orthorhombic ZrSc₂Pt₃Pd₃In₃ (Imm2), -2% isotropic strain within the (100) plane / PBEsol / volume 17 Å³ per atom
BaLaCuSe4 (I4mm) / r2SCAN / volume 25 Å³ per atom
Ti2Se (P63/mmc) / vdW-DF3-opt1 / volume 17 Å³ per atom [observed: Ti2Se (Pnnm): volume = 16.46 Å³/atom (diffraction)]
rutile HfO₂, +2% isotropic strain within the (001) plane / PET-OMat-S (machine-learned potential) / volume 13 Å³ per atom [observed: unstrained HfO2 (P21/c): volume = 11.53 Å³/atom (diffraction)]